DFT results

Calculations on CdCl2O2Sn2 (C2/m) (fixed Sn2ZnO2Cl2 cell) with HSE06 hybrid DFT yield a calculated minimum direct band gap of 3.033 eV.
With r2SCAN meta-GGA, we obtain for HfO8SnZr2 (P-42m) a calculated minimum direct band gap of 4.475 eV.
Calculations on Al3As3In2P2 (Imm2) (at a pressure of 6 GPa) with r2SCAN+D3(BJ) yield a calculated minimum direct band gap of 1.529 eV.
With BEEF-vdW, we obtain for Bi4O7 (P-1) (under biaxial strain of +1% in the (001) plane) a calculated minimum direct band gap of 1.448 eV. In experiments on unstrained Bi4O7 (P-1), the band gap is 1.82 eV (powder, UV-vis diffuse reflectance).
With HISS, we obtain for InGa3P3As (R3m) a calculated minimum direct band gap of 2.118 eV.
With WC, we obtain for Pb3Hg3S4Se2 (P3m1) (remark: doubtful: the gap is so narrow that the bands may be crossed or inverted) a calculated minimum direct band gap of 0.085 eV.
With HSE06 hybrid DFT, we obtain for AgSe2Y (P3m1) (fixed YAgS2 cell) a calculated minimum direct band gap of 2.893 eV.
With DFT (PBEsol), we obtain for wurtzite AlAs (P63mc) (+2.4% uniaxial strain along [0001]) a calculated minimum direct band gap of 1.619 eV. Measurements on unstrained AlAs (zincblende, F-43m) find a smallest direct gap of 3.0 eV.
Calculations on Na2O6SeSi (R3) (under biaxial strain of +0.75% in the (11-20) plane) with GW (G0W0 from r2SCAN) yield a calculated minimum direct band gap of 6.154 eV.
With HSE06@PBE, we obtain for CuAu-ordered GaAlAs2 (P-4m2) (at 2 GPa) a calculated minimum direct band gap of 1.997 eV.
Calculations on ZrS3 (P21/m) with HSE06+D3(BJ) yield a calculated minimum direct band gap of 2.025 eV. In the lab, ZrS3 (P21/m) shows a smallest direct gap of 2.57 eV (ZrSe3 type, single crystal, E perpendicular to b, optical absorption).
Calculations on C4Si3Ti (Amm2) (under biaxial strain of -1% in the (001) plane) with M08-SO yield a calculated minimum direct band gap of 5.087 eV.